Sr(H2PO2)2 (space group C2/c); r²SCAN; volume 13 Å³ per atom [experiment: volume 12.49 Å³/atom (293 K, diffraction)]
Ba2BiNbO6 (space group R-3); G0W0@r²SCAN (with r²SCAN's spin-orbit coupling added); calculated least direct gap by G0W0 with spin-orbit coupling 3.10 eV; calculated excess of the least direct gap over the band gap by G0W0 with spin-orbit coupling 0.04 eV
GaIr2O6 (space group P321); PBEsol+DMFT at 600 K; magnetic ions' share of the states at the poorer edge of the gap by DMFT, taken as 0 if there is no gap or a wide band sets it 0.00 %
Fe4Ti2O9 (space group P1); r²SCAN+U; formation energy -2.3 eV per atom
MgMo2O4 (space group Fd-3m), u: 3.8, j: 0.4, bands: r2scan, kelvin: 600; r²SCAN+DMFT on the frontier bands at 600 K with U = 3.8 eV and J = 0.4 eV; instantaneous local moment along one axis by DMFT on the frontier bands 2.9 μB
GeI2Cl2 (space group C2/c); r²SCAN+rVV10; shear modulus 4 GPa; Young's modulus 11 GPa
Li3Cu13 (space group Im-3m), (100) face; r²SCAN; surface energy 1.4 J/m²
ScCo2 (space group Fd-3m); r²SCAN; volume 14 Å³ per atom [experiment: volume 13.63 Å³/atom (diffraction)]
vaterite-type GdBO3 (space group C2/c); HSE06; calculated band gap 7.0 eV
trigonal Se; r²SCAN+rVV10; bulk modulus 21 GPa [experiment: bulk modulus 7.9 GPa (298 K, isothermal, crystalline)]
Al4SiC4 (space group Pnma), compare: mixture; LDA against the same mixture relaxed again; energy in LDA above the mixture of its competing phases 29 meV per atom
Sr2(O2)F2 (space group C2/m); r²SCAN+rVV10; calculated band gap 3.5 eV
ZrWO4 (space group P2/c); r²SCAN; net magnetic moment 0.0 μB per atom
Hf2Zr2O (space group P4/mmm); r²SCAN; density 9.98 g/cm³; energy above competing phases 55 meV/atom; cohesive energy 6.55 eV/atom; states at Fermi level 0.67 per eV per atom
Ca5MnO6 (space group C2/m), (201) face; r²SCAN; surface energy 0.9 J/m²
Sr2OTe (space group P4/nmm); r²SCAN; bulk modulus 47 GPa